Calculations on ordered InP0.4As0.6 (space group I-4m2) with PBEsol+D3(BJ) (remark: doubtful: it includes the strain energy of another functional's geometry) yield a ΔHf of -0.12 eV per atom.

Calculations on SrB2HfO6 (space group R-3c) with r2SCAN+D3(BJ) (remark: doubtful: it includes the strain energy of another functional's geometry) yield a ΔHf of -3.23 eV per atom.

With r²SCAN, we obtain for titanium diboride (TiB2) (space group I41/amd) a ΔHf of -1.10 eV per atom. Measurements on TiB2 (P6/mmm) find a formation enthalpy of -323.9 kJ/mol.

Calculations on TaZrCGe (space group P-6m2) with r2SCAN+SOC yield a ΔHf of -0.75 eV per atom.

Calculations on LaCu2B2C (space group I4/mmm) with GGA-PBEsol yield a ΔHf of -0.24 eV per atom.

Calculations on Bi3SbSi2O10 (space group P1) with GGA-PBEsol yield a ΔHf of -1.89 eV per atom.

Calculations on La2PTe (space group P4/mmm) with PET-OMat-S (machine-learned potential) yield a ΔHf of -1.55 eV per atom.

Calculations on MnCo2Al3 (space group P4/mmm) with PET-OMat-S (machine-learned potential) yield a ΔHf of -0.50 eV per atom.

Calculations on Sr4ZnCdBi4 (space group Cm) with vdW-DF-cx yield a ΔHf of -0.72 eV per atom.

With GGA-PBEsol, we obtain for In4BAs4Sb (space group R3m) a ΔHf of 0.11 eV per atom.

With r²SCAN, we obtain for LaHgAsO (space group P4/nmm) a ΔHf of -1.83 eV per atom.

With r2SCAN+D3(BJ), we obtain for TaP (space group P-62m) a ΔHf of -0.43 eV per atom.

With r2SCAN+rVV10, we obtain for AuCu2Ag (space group Pmmm) (remark: doubtful: it includes the strain energy of another functional's geometry) a ΔHf of 0.02 eV per atom.

Calculations on Ge2Sn5C (space group Pmm2) with GGA-PBEsol yield a ΔHf of 0.39 eV per atom.

Calculations on TaAlN (space group P4/nmm) with r²SCAN yield a ΔHf of -0.67 eV per atom.

With MS2, we obtain for In2Ga2AlP5 (space group R3m) (remark: doubtful: it includes the strain energy of another functional's geometry) a ΔHf of -0.37 eV per atom.